First-principles data

According to r2SCAN+rVV10, rhombohedral Hg$_3$(BO$_3$)F [R3m] has a magnetization M of 0.0 μB per atom.
According to DFT-HSE06, cubic Fr$_2$SiF$_6$ [Fm$\bar{3}$m] (remark: without LO-TO splitting) has a highest-frequency Γ mode without LO–TO splitting of 720 1/cm.
According to DFT-r2SCAN, monoclinic ordered AuIn$_{0.5}$Ga$_{0.5}$S$_2$ [P2/m] has a ΔE$_f$ of -0.5 eV atom⁻¹.
According to PBEsol, at 300 K with vibrations, Dy3Hg2CdSn2 [Cmcm] has a mean atomic volume at T = 300 K from the PBEsol functional with lattice vibrations of 24.29 Å³/atom.
According to r2SCAN+rVV10, Na3AuTe2 [Ibam] has an average volume per atom of 31 Å³/atom.
At the DFT-r2SCAN level, tetragonal NaV$_2$ReO$_9$ [P4/n] (remark: without LO-TO splitting) shows a highest-frequency Γ mode without LO–TO splitting of 1108 1/cm.
At the PBEsol, harmonic level, Zr2Cu2Cd [P4/mbm] shows a softest optical mode frequency at q = 0 in GGA-PBEsol (negative if unstable) of 90 1/cm, an ω$_{max}$(Γ) (PBEsol, no NAC) of 232 1/cm, a min ω$_{ph}$(q) over cell-doubling q (PBEsol, < 0 if imaginary) of -74 1/cm, a PBEsol frequency of the most unstable phonon mode (negative, or 0 if no mode is unstable) of -74 1/cm and a maximum phonon frequency (PBEsol) of 237 1/cm.
According to PET-OMat, quasi-harmonic to first order, on a structure that the potential relaxed and DFT didn't, cubic CaNd$_3$O [Pm$\bar{3}$m] has an axial thermal expansivity (1/c)(dc/dT) at 300 K from an ML potential of 17.0 10⁻⁶/K.
According to phonons alone in PBEsol, at 300 K, hexagonal WNiP$_2$ [P6$_3$/mmc] has an electron mean free path at 300 K of 11.1 nm.
At the DFT-HSE06 level, CdIr2Te4 [Fd-3m] shows a calculated direct band gap of 1.39 eV.
At the DFT-r2SCAN level, orthorhombic BaPt$_2$B$_2$ [Cmcm] shows an average volume per atom of 20 Å³/atom.
At the DFT-r2SCAN level, cubic ZrB$_6$ [Pm$\bar{3}$m] shows a highest Γ-point phonon frequency without LO–TO splitting of 1415 1/cm and a minimum optical vibrational frequency of -154 1/cm.
At the DFT-r2SCAN level, Mn3GeH [Pm-3m] shows a magnetization M of 0.0 μB per atom.
According to DFT-r2SCAN, L12 Fe3Ga [Pm-3m] has a magnetization M of 1.8 μB per atom.
According to r2SCAN+rVV10, orthorhombic GaSBr [Pnma] has a magnetization M of 0.0 μB per atom.
According to self-consistent phonons (a learned potential corrected by PBEsol, on DFT's structure as the potential relaxed it when warm), cubic ScNiAs [F$\bar{4}$3m] (temperature: 300) has a lowest static phonon frequency in the superlattice at 300 K (SCPH, PBEsol-corrected potential) of 79 1/cm, a static-limit frequency of the softest cell-doubling zone-boundary mode at 300 K from SCPH with a PBEsol-corrected interatomic potential of 122 1/cm, a static frequency of the lowest zone-center optical phonon at 300 K (SCPH, PBEsol-corrected potential) of 209 1/cm, a static frequency ω of the lowest-lying q = 0 optical phonon (if a polar mode) at T = 300 K by SCPH on a PBEsol-corrected potential of 209 1/cm, a degree of anharmonicity at 300 K from SCPH with a PBEsol-corrected machine-learning potential of 0.16 and an average atomic volume at 300 K calculated within SCPH on a PBEsol-corrected potential of 16.06 Å³/atom.
According to DFT-PBEsol, tetragonal LiMgInSn [P4mm] has a crystal density of 5.13 g/cm3 and a DOS at E$_F$ of 0.34 per eV per atom.
At the DFT-HSE06 level, cubic cesium hexachloropalladate(IV) [Fm$\bar{3}$m] shows a calculated direct band gap of 2.50 eV.
According to DFT-r2SCAN, cubic Rb$_2$LiPO$_4$ [F$\bar{4}$3m] has a magnetization M of 0.0 μB per atom.
According to DFT-r2SCAN, tetragonal Nb$_2$Se [P4/nmm] has an average volume per atom of 20 Å³/atom. When Nb2Se (C2/m) is measured, the volume is 18.51 Å³/atom (diffraction).
At the DFT-HSE06 level, tetragonal double perovskite strontium zinc tungstate shows a magnetization M of 0.0 μB per atom.
According to r2SCAN+rVV10, tetragonal YSnTe$_2$Se$_2$ [P4/nmm] has a flat-surface solar absorptance of 48 %, a LSPR quality factor −ε′/ε″ (λ = 633 nm) of 0.00, a reflectance R at λ = 633 nm of 40 %, a light transmittance τ$_v$ of a layer of thickness 10 nm under daylight illumination of 33 %, a reflectance difference between polarizations at 633 nm of 15 points and an ω$_p$,mid/ω$_p$,max (principal values) of 1.
At the DFT-r2SCAN level, niobium indium carbide MAX phase shows a magnetization M of 0.0 μB per atom.
At the DFT-HSE06 level, cubic hafnium molybdate [P2$_1$3] shows a calculated direct band gap of 5.09 eV.
According to r2SCAN+rVV10, LiMnBi [P4/nmm] has a m*$_{DOS}$,e of 3.05 m0, a minimum directional electron effective mass of 1.25 m0, a maximum directional electron effective mass of 1.88 m0, a CB to CB+1 separation ΔE at the CBM k-point of 0.00 eV, a m*$_{DOS}$,h of 1.67 m0 and a smallest principal effective mass of holes of 0.62 m0.
At the DFT-r2SCAN level, ZnNi4O5 [I4/m] shows a ΔE$_f$ of -1.2 eV atom⁻¹.
At the DFT-r2SCAN level, hexagonal TaNb$_2$O$_3$ [P$\bar{6}$2m] shows a spin polarization of the current (negative for minority spin) of 0.0 %, an ω$_p$,min over all directions of 4.90 eV, a maximum directional plasma frequency ω$_p$,max of 5.18 eV, a ρ$_{0λ}$ of 7.9 10⁻¹⁶ Ω m², a ρλ figure of merit along the optimum axis of 7.8 10⁻¹⁶ Ω m² and a ρλ figure of merit along the least favorable axis of 8.0 10⁻¹⁶ Ω m².
According to r2SCAN+rVV10, monoclinic NbSbO$_4$Cl$_2$ [Pm] has a crystal density of 4.03 g/cm3 and a cohesive energy of 4.83 eV atom⁻¹.
According to DFT-r2SCAN, SnF2 [Ama2] has an electronic part of the relative permittivity (ε$_{el}$) of 3.15, a lowest zone-centre optical mode frequency of -23 1/cm and a highest zone-centre phonon wavenumber with the longitudinal-optical (LO) correction of 457 1/cm.
At the r2SCAN+rVV10 level, triclinic BaGa$_2$SiS$_6$ [P1] shows a ΔE$_f$ of -1.2 eV atom⁻¹.
According to DFT-r2SCAN, rhombohedral Zr$_3$GeO$_7$ [R3m] has a crystal density of 5.94 g/cm3, an energy relative to the most stable decomposition products of 143 meV/atom and a cohesive energy of 6.88 eV atom⁻¹.
At the r2SCAN+rVV10 level, the sodium scandium selenide NaSc4Se5 [R-3m, no. 166] shows a ΔE$_f$ of -1.8 eV atom⁻¹.